Computed values

| formula | symmetry | functional | result | lab value |
|---|---|---|---|---|
| CsNaTcF6 | P-31c | DFT (r2SCAN) | energy separation to the next valence band of the same spin 0.00 eV; absolute energy difference between the majority- and minority-spin VBMs 2.74 eV | - |
| Sr3CrV2O9 | P-3m1 | r2SCAN+U | spectral position of the reflectivity minimum 480 nm; reflectance at the dip minimum 19 % | - |
| Cs4RbK3Br8 | R-3m | r2SCAN+rVV10 shifted to the HSE06 gap | E_onset (direct absorption, α = 1/μm) 5.55 eV; calculated onset–gap separation (E_onset − E_gap) 0.02 eV; E_onset (direct absorption, α = 10/μm) 6.30 eV; 589 nm absorption coefficient due to k-conserving transitions 0.00 per μm; ideal solar cell efficiency for a 0.5 μm thick absorber with direct absorption only 0.0 % | - |
| YBO3 | R-3c | DFT (r2SCAN) | volume 11.9 Å³/atom | YBO3 (Cmcm): volume = 10.89 Å³/atom (diffraction) |
| Mg4Ag2Ga5 | P2/m | DFT (r2SCAN) | E_f -0.12 eV per atom | - |
| SrZrZn4 | P6/mmm | DFT (r2SCAN) | average Bader charge of Sr 1.39 e; average Bader charge of Zr 1.39 e; average Bader charge of Zn -0.70 e | - |
| Fe14IrGe | Cmmm | DFT (r2SCAN) | worst-axis ρ_0λ 17.0 ×10⁻¹⁶ Ω m²; current spin polarisation P 59 % | - |
| Sr3La3YTe8 | R-3m | r2SCAN+rVV10 | real dielectric function ε_1(633 nm) 5.2; imaginary part of the relative permittivity at 633 nm 0.45 | - |